When cubic AlNaCs2F6 (-2% biaxial strain in the (001) plane) is calculated with r²SCAN, the computed energy gap is 8.06 eV. When Al3AuSc2 (Pmm2, No. 25) is calculated with AM05, the computed energy gap is 0.00 eV. When TiTa2Mg2 (I4/mmm, No. 139) is calculated with HSE, the computed energy gap is 0.00 eV. We ran HSE on CsBe4P3 (P4/mmm) (at 4 GPa) and found that its computed energy gap is 1.29 eV. When Hg2SnTeSSe (P2_1, No. 4) (at 1 GPa) is calculated with LDA (remark: doubtful: the gap is so narrow that the bands may be crossed or inverted), the computed energy gap is 0.06 eV. We ran MS-PBEl on Cu4ZrCd (F-43m, No. 216) and found that its computed energy gap is 0.00 eV. When MgCa2PAs (Cmc2_1, No. 36) is calculated with HSE, the computed energy gap is 2.06 eV. We ran HSE06+D3 on InBrCl2 (P1) and found that its computed energy gap is 4.40 eV. We ran r²SCAN on CuBa4LiC2O10 (I-42m, No. 121) (+0.75% uniaxial strain along [100]) and found that its computed energy gap is 1.44 eV. When AuH4WNS4 (I-4, No. 82) is calculated with HSE06+D3(BJ), the computed energy gap is 2.23 eV. When SrMgS2O8 (R-3) (-1.5% biaxial strain in the (0001) plane) is calculated with HISS, the computed energy gap is 9.56 eV. When CrMo3 (Pm-3n, No. 223) is calculated with rMS-RPBEl, the computed energy gap is 0.00 eV. We ran TASK on ScBiSbInO6 (R3, No. 146) (at 4 GPa) and found that its computed energy gap is 3.98 eV. When unstrained BaAl2O4 (P63) is measured, the band gap is 5.8 eV (approximate). When BaAl2O4 (P6322) (+3% uniaxial strain along [0001], other dimensions held) is calculated with B1WC, the computed energy gap is 5.41 eV. We ran HISS on As2OSe2 (C2/m, No. 12) and found that its computed energy gap is 1.57 eV. We ran HSE on K2TaBiO6 (Fm-3m) and found that its computed energy gap is 2.09 eV. In the lab, Ru2LaAs2 (I4/mmm) shows a band gap of 0 eV (a metal, no gap). When Ru2LaAs2 (I4/mmm, No. 139) is calculated with HSE, the computed energy gap is 0.00 eV. When Zn2Cd3SSe4 (Imm2) is calculated with DSH, the computed energy gap is 2.39 eV. When Sr2MgSe3 (Immm) (on the lattice of Ca2MgSe3) is calculated with HSE, the computed energy gap is 2.85 eV. We ran CAM-B3LYP on SnHg2CdTe4 (I-4, No. 82) (on the lattice of CdHg2ZnTe4) and found that its computed energy gap is 2.94 eV. When SnCSi (P-3m1) is calculated with HSE, the computed energy gap is 0.00 eV. We ran HSE on AgRuLa2C (P4/mmm, No. 123) and found that its computed energy gap is 0.00 eV. We ran HSE on AgRb4H5 (R-3m, No. 166) and found that its computed energy gap is 2.14 eV. When CaSrNCl (P-6m2, No. 187) is calculated with HSE12s, the computed energy gap is 3.37 eV. We ran PBEsol+SOC on AlCoMn (P4/nmm, No. 129) and found that its computed energy gap is 0.00 eV. When Zn2Mg2SeTe3 (R3m) (+2% uniaxial strain along [11-20], other dimensions held) is calculated with RS-DDH, the computed energy gap is 2.40 eV. When Mg5CaP4 (P-3m1, No. 164) (+1.6% biaxial strain in the (0001) plane) is calculated with HSE, the computed energy gap is 1.79 eV. We ran HISS on AlV3Ta2 (R-3m, No. 166) and found that its computed energy gap is 0.00 eV. When Mg2Cd2S3Se (Amm2, No. 38) is calculated with HSE, the computed energy gap is 2.67 eV. Experiment gives unstrained ThO2 (fluorite (cubic), Fm-3m) a band gap of 5.4 eV (single crystal, spectroscopic ellipsometry). When ThO2 (Fm-3m) (-0.75% uniaxial strain along [111]) is calculated with RS-DDH, the computed energy gap is 6.49 eV. We ran HSE on BeZn4S3Te2 (R3m) (+1% biaxial strain in the (10-10) plane) and found that its computed energy gap is 1.26 eV. We ran HSE on ordered Sn0.125Ge0.75Si0.125 (I-4, No. 82) (+2% biaxial strain in the (001) plane) and found that its computed energy gap is 0.41 eV.